DFT results

formula & space group & case & experiment & functional & remark & result \\
\hline
A-type O$_3$Y$_2$ & P-3m1 & +2% biaxial strain in the (11-20) plane & unstrained O3Y2 (Ia-3): volume 14.90 Å³/atom (295 K, diffraction) & MS2 & - & volume 13.7 Å^3/atom \\
bcc Fe & Im-3m & - & volume 11.73 Å³/atom (diffraction) & EAM (force field) & - & volume 11.8 Å^3/atom \\
α-GeTe & R3m & -2.4% biaxial strain in the (10-10) plane & - & PBEsol & - & E$_{strained}$ − E$_{unstrained}$ 5.005 meV/atom; average in-plane stress (tensile positive) -1.669 GPa \\
LaYAl2O6 & I-42m & -1.5% biaxial strain in the (001) plane & - & PBEsol & - & electron band mass 0.63 m₀ \\
monoclinic BrPbS$_2$Sb & C2/m & +2% uniaxial strain along [100] & - & PBEsol & - & wavenumber of the lowest-lying optical phonon at the Brillouin zone centre (negative if imaginary) 19.16 cm⁻¹; mean clamped-ion dielectric constant 10.40; mean long-wavelength refractive index 3.225 \\
monoclinic Ge$_2$N$_4$Sn & P2$_1$/m & - & - & PBEsol & - & mass per unit volume 5.535 g/cc; ⟨d$_{NN}$⟩ 1.865 angstrom; length of lattice vector a 8.263 angstrom; b-axis lattice constant 3.188 angstrom; lattice parameter c 8.334 angstrom; ∠(a, c) of the conventional cell 119.0 ° \\
cubic TaTe$_2$ & Pa-3 & - & TaTe2 (C2/m): volume 26.32 Å³/atom (diffraction) & PBEsol & - & volume 25.9 Å^3/atom \\
cubic Si$_2$Ti & Fm-3m & - & Si2Ti (Fddd): volume 14.14 Å³/atom (diffraction) & MACE-MPA-0 (machine-learned potential) & - & volume 16.6 Å^3/atom \\
Ti2ReMoS8 & P3m1 & +6.75% shear strain between [11-20] and [1-100] & - & PBE+D3(BJ) & - & ⟨d$_{NN}$⟩ 2.387 angstrom; minimum distance from Mo to its nearest neighbors 2.389 angstrom; maximum distance from Mo to its first-shell neighbors 2.451 angstrom \\
rhombohedral Li$_8$O$_6$W & R-3 & +3% biaxial strain in the (0001) plane & - & PBEsol & - & volume 8.8 Å^3/atom \\
orthorhombic BiCuH$_4$ & Cmmm & - & - & SevenNet-l3i5 (machine-learned potential) & doubtful: it relaxed to a cell whose proportions differ from the given one's by over 8% & isotropic shear modulus μ (Hill approximation) 15.78 GPa; E$_{Hill}$ 43.80 GPa; Poisson's ratio from the Hill-averaged bulk and shear moduli 0.388; speed of sound (longitudinal, polycrystalline) 3.452 km/s; transverse wave speed c$_T$ in a polycrystalline solid 1.479 km/s; θ$_D$ from the mean sound velocity 226.4 K \\
tetragonal Cr$_2$Ga & I4/mmm & on the lattice of Cr2Al & - & PBEsol & - & wavenumber of the lowest-lying optical phonon at the Brillouin zone centre (negative if imaginary) 208.9 cm⁻¹ \\